Simulation summary

yttrium orthoscandate (YScO3) [P2_1/m, #11], (010) surface plane, 7.5 Å film by r2SCAN meta-GGA → electron affinity χ 1.20 eV
epsilon-indium(II) selenide, isolated sheet, 3 layers by r2SCAN+rVV10 → electron affinity χ 4.61 eV; vs observed: InSe (layered, R3m): electron affinity = 4.45 eV (few layers)
CaAl2Si2-type Cd2BaAs2 (10-11) surface [P-3m1, #164], 13.9 Å film by DFT (PBEsol) → electron affinity χ 3.93 eV
tungsten molybdenum telluride WMoTe4 [Pmma, #51], isolated sheet, 3 layers by rVV10 → electron affinity χ 3.99 eV